First-principles data

Calculations on face-centered cubic Pd with GGA-PBE yield a volume of 15 Å³/atom. In the lab, it shows a volume of 14.71 Å³/atom (diffraction).
Calculations on Au1 In1 Se1 Te1 in R3m, no. 160 (+0.8% [0001] uniaxial strain) with GGA-PBE yield a volume of 32 Å³/atom.
Calculations on Ga4TeSe3 in P-3m1 (P-3m1 order with 0% unlike pairs) with PBE+D3(BJ) yield a volume of 26 Å³/atom.
Calculations on Ag2HgI4 in I-4 with r²SCAN yield a volume of 38 Å³/atom. Experiment gives it a volume of 36.01 Å³/atom (diffraction).
Calculations on N6 Nb3 Ta2 Zr1 in C2/m, no. 12 with GGA-PBE (remark: doubtful: the cell's symmetry or starting geometry may have kept it from a lower structure) yield a volume of 11 Å³/atom.
With MACE-MPA-0 (machine-learned potential), we obtain for Al12 Au1 Cu1 Pt2 in P3m1, no. 156 (at 20 GPa) a volume of 14 Å³/atom.
With PET-OMat-S (machine-learned potential), we obtain for Cu1 Fe5 O8 in R-3m, no. 166 (remark: not the ground state) a volume of 11 Å³/atom.
Calculations on Mo1 Nb1 Ta1 in P3m1, no. 156 with r²SCAN+rVV10 yield a volume of 17 Å³/atom.
With PBE+D3(BJ), we obtain for PbTiI6 in R3 a volume of 38 Å³/atom.
With GGA-PBE, we obtain for Al3 Cu3 Pt2 in P-6m2, no. 187 a volume of 15 Å³/atom.
With r²SCAN, we obtain for K2PbZnAs2 in P-6m2 a volume of 32 Å³/atom.
Calculations on Al2 Hf1 Ni2 Zr1 in Amm2, no. 38 with PET-OMat-S (machine-learned potential) yield a volume of 16 Å³/atom.
Calculations on Cu1 Ni3 in P-6m2, no. 187 with GGA-PBEsol yield a volume of 11 Å³/atom.
Calculations on berndtite (SnS2) in P-3m1, no. 164 with DFT-LDA yield a volume of 22 Å³/atom.
With PET-OMAD-S (machine-learned potential), we obtain for Ag3 Cu3 Sn2 in Pm, no. 6 ((001) biaxial strain, ε = +0.75%) a volume of 16 Å³/atom.
With MACE-MPA-0 (machine-learned potential), we obtain for Al1 As2 Li3 Mo2 O14 in P-1, no. 2 a volume of 12 Å³/atom. Experimentally, Al1 As2 Li3 Mo2 O14 (P-1) has a volume of 11.31 Å³/atom (298 K, diffraction).
With PET-OMAD-S (machine-learned potential), we obtain for As1 Ba4 Bi1 in Cmcm, no. 63 a volume of 40 Å³/atom.
With GGA-PBEsol, we obtain for Co1 Rh1 in Imma, no. 74 a volume of 12 Å³/atom.
Calculations on Ge2 Ni3 Pd1 Si2 in Pm, no. 6 ((010) biaxial strain, ε = -0.75%) with MACE-MPA-0 (machine-learned potential) yield a volume of 14 Å³/atom.
With GGA-PBE, we obtain for Ca1 O2 Ru1 Se1 in P4/mmm, no. 123 (at 15 GPa) a volume of 14 Å³/atom.
Calculations on Ga2TeS in P4/mmm (at 1 GPa) with GGA-PBEsol yield a volume of 21 Å³/atom.
With GGA-PBE, we obtain for Co1 Ru1 in Pm-3m, no. 221 a volume of 12 Å³/atom.
Calculations on Zr10Al6O in P-31m (-3.6% biaxial strain in the (11-20) plane) with GGA-PBE yield a volume of 19 Å³/atom.
Calculations on Si3 Sn5 in P3m1, no. 156 with GFN1-xTB (tight binding) yield a volume of 29 Å³/atom.
Calculations on Mn2 O1 S1 in P-4m2, no. 115 with GGA-PBEsol yield a volume of 15 Å³/atom.
Calculations on Ag9 Au1 In1 Sn1 in P4mm, no. 99 (-1% [001] uniaxial strain) with GGA-PBE yield a volume of 19 Å³/atom.
Calculations on zinc-blende AlP in F-43m (-1.6% biaxial strain in the (001) plane) with PBEsol+D3(BJ) yield a volume of 20 Å³/atom.
Calculations on LaTaO4 in P-4m2 with AM05 yield a volume of 12 Å³/atom. Measurements on LaTaO4 (Cmc21) find a volume of 13.70 Å³/atom (diffraction).
Calculations on SnGe2Si3N8 in Pm (+2.4% biaxial strain in the (001) plane) with PET-OMAD-S (machine-learned potential) yield a volume of 12 Å³/atom.
Calculations on Hg1 Se2 in Pa-3, no. 205 with SCAN yield a volume of 26 Å³/atom.
With GGA-PBE, we obtain for C1 Cd1 F1 K1 O3 in P-6m2, no. 187 a volume of 15 Å³/atom. In experiments on C1 Cd1 F1 K1 O3 (P-6m2), the volume is 14.44 Å³/atom (293 K, diffraction).
With GGA-PBEsol, we obtain for Cd1 Lu4 Pd1 in F-43m, no. 216 a volume of 24 Å³/atom.